DFT results

* Li$_{2}$MgSi in F-43m, cubic: DFT-PBE formation energy from the elements -0.24 eV atom⁻¹
* UNpMoB$_{6}$ in Pbam, orthorhombic: DFT (r2SCAN) formation energy from the elements -0.59 eV atom⁻¹
* PtC$_{2}$O$_{2}$I$_{2}$ in Cmce, orthorhombic: r2SCAN+D4 formation energy from the elements -0.47 eV atom⁻¹
* Na$_{2}$CrO$_{3}$ in Cmc2$_{1}$, orthorhombic: DFT (r2SCAN) formation energy from the elements -2.04 eV atom⁻¹
* CsCuSe4 in P212121: DFT (r2SCAN) formation energy from the elements -0.52 eV atom⁻¹
* MnOs in Pm-3m, cubic, no spin: DFT (r2SCAN) formation energy from the elements 0.60 eV atom⁻¹
* Na$_{2}$Fe$_{5}$O$_{8}$ in P1, triclinic: DFT (r2SCAN) formation energy from the elements -1.64 eV atom⁻¹
* Be$_{4}$In$_{5}$Ir$_{3}$S$_{16}$ in P2$_{1}$/c, monoclinic: r2SCANh formation energy from the elements -0.85 eV atom⁻¹
* NiAs-type MnSe: DFT-PBE formation energy from the elements -0.42 eV atom⁻¹ [experiment: MnSe (Fm-3m): formation enthalpy = -172 kJ/mol]
* Cs$_{2}$Ge$_{2}$O$_{5}$ in I2$_{1}$3, cubic: r2SCAN+U formation energy from the elements -1.90 eV atom⁻¹
* Ba$_{2}$CaSi$_{2}$O$_{7}$ in P-42$_{1}$m, tetragonal: DFT (r2SCAN) formation energy from the elements -3.26 eV atom⁻¹
* Tl$_{2}$NiCoCl$_{6}$ in P2$_{1}$/c, monoclinic: r2SCAN+U+rVV10 formation energy from the elements -1.08 eV atom⁻¹
* Cr$_{2}$CF$_{2}$ in P6$_{3}$mc, hexagonal: r2SCAN+rVV10 formation energy from the elements -1.63 eV atom⁻¹
* Mn$_{4}$Ni$_{3}$Pt in P4/mmm, tetragonal: DFT (r2SCAN) formation energy from the elements -0.38 eV atom⁻¹
* HoThAsS in P4/mmm: DFT (r2SCAN) formation energy from the elements -1.91 eV atom⁻¹
* SiO$_{2}$ in C222$_{1}$, orthorhombic: DFT (r2SCAN) formation energy from the elements -3.01 eV atom⁻¹ [experiment: SiO2 (low-temperature quartz, P3121): formation enthalpy = -911.5 kJ/mol (298 K)]
* LiLuO$_{2}$ in I4$_{1}$/amd, tetragonal: DFT (r2SCAN) formation energy from the elements -3.16 eV atom⁻¹
* HeNaCl in F-43m, cubic: PBE0 formation energy from the elements -1.10 eV atom⁻¹
* (H$_{2}$S$_{2}$)(Br$_{2}$) in P-1, triclinic: r2SCAN+D4 formation energy from the elements -0.08 eV atom⁻¹
* Sb$_{2}$S$_{3}$ in Cm, monoclinic: DFT (r2SCAN) formation energy from the elements -0.28 eV atom⁻¹ [experiment: Sb2S3 (phase not stated): formation enthalpy = -33.9 kcal/mol (lilac form; from rhombic S)]
* Li$_{2}$Si$_{2}$O$_{5}$ in Ccc2, orthorhombic: DFT-PBEsol formation energy from the elements -2.68 eV atom⁻¹ [experiment: formation enthalpy = -2560 kJ/mol (powder, 298.15 K, hydrofluoric acid solution calorimetry)]
* ReSbTe in C2/m, monoclinic: r2SCAN+rVV10 formation energy from the elements 0.11 eV atom⁻¹
* Pa$_{2}$Ru$_{3}$Os$_{2}$B$_{4}$ in Fmmm, orthorhombic: DFT (r2SCAN) formation energy from the elements -0.52 eV atom⁻¹
* KCu$_{3}$O$_{2}$ in C2/c, monoclinic: DFT (r2SCAN) formation energy from the elements -0.75 eV atom⁻¹
* LiMgBN$_{2}$ in I-4m2, tetragonal: hybrid DFT (HSE06) formation energy from the elements -0.97 eV atom⁻¹
* NaYHg$_{4}$O$_{4}$ in C2/m, monoclinic: DFT (r2SCAN) formation energy from the elements -1.40 eV atom⁻¹
* Li2Al2SeSCl4 in Cc: r2SCAN+rVV10 formation energy from the elements -1.71 eV atom⁻¹
* V$_{5}$SiB$_{2}$ T2 phase: DFT-PBE formation energy from the elements -0.70 eV atom⁻¹
* CaWO$_{4}$ in P2/c, monoclinic: DFT (r2SCAN) formation energy from the elements -2.84 eV atom⁻¹ [experiment: CaWO4 (I41/a): formation enthalpy = -1645 kJ/mol, or -2.842 eV/atom (298 K, Barin's thermochemical tables)]
* LiBaNbSe$_{4}$ in I222, orthorhombic: r2SCANh formation energy from the elements -1.48 eV atom⁻¹
* TlNiO3 in R3: DFT (r2SCAN) formation energy from the elements -0.88 eV atom⁻¹
* Nb$_{3}$Mo$_{2}$Re$_{3}$ in R32, rhombohedral: DFT (r2SCAN) formation energy from the elements -0.07 eV atom⁻¹